Simulation summary

With PBEsol, we obtain for Al3Ti2N3O4 [I-4m2] a mean atomic volume of 11 Å3/atom. With PBEsol+D3(BJ), we obtain for cuprite Cu2O a calculated E_g (direct) of 0.592 eV. When it is measured, the band gap is 2.17 eV (cuprite). With rev-vdW-DF2, we obtain for ordered GeS0.5Se0.5 [Pmn21] (biaxially strained by +0.8% in the (010) plane) an a-axis length of 3.816 Å, a b lattice parameter of 10.73 Å, a c of 4.388 Å, a ρ of 4.737 g cm⁻³, an average nearest-neighbour interatomic distance of 2.518 Å and a shortest Se–neighbor distance in the first coordination shell of 2.590 Å. With PBE, we obtain for rutile SnO2 [P42/mnm] (+2.4% biaxial strain in the (110) plane) an energy difference ΔE with respect to the unstrained lattice of 19.66 meV atom⁻¹ and a mean in-plane stress σ_∥ (positive = tensile) of 9.937 GPa. Calculations on ZnNa2 [I4/mcm] with MACE-MPA-0 (machine-learned potential) (remark: doubtful: it relaxed to a cell whose proportions differ from the given one's by over 8%) yield a modulus of rigidity (Hill average) of 7.33 GPa, an aggregate Young's modulus Y (VRH) of 18.71 GPa, a C11 of 19.22 GPa, a C12 of 12.02 GPa, a C13 of 8.93 GPa and a C33 of 27.96 GPa. With r2SCAN, we obtain for ordered Ge0.25Si0.75O2 [C2/m] an a-axis length of 8.468 Å, a b lattice parameter of 5.444 Å, a c of 4.245 Å, a ρ of 4.835 g cm⁻³, an average nearest-neighbour interatomic distance of 1.772 Å and a conventional unit cell angle β of 90.44 deg. Calculations on LuS [F-43m] with PBE+D3(BJ) yield a mean atomic volume of 26 Å3/atom. Measurements on LuS (Fm-3m) find a volume of 18.82 Å³/atom (diffraction). Calculations on V3NbO8 [Cmmm] (shear strain of +1.12% between the [001] and [010] directions) with PBE yield a magnetization M of 0.3 Bohr magnetons per atom.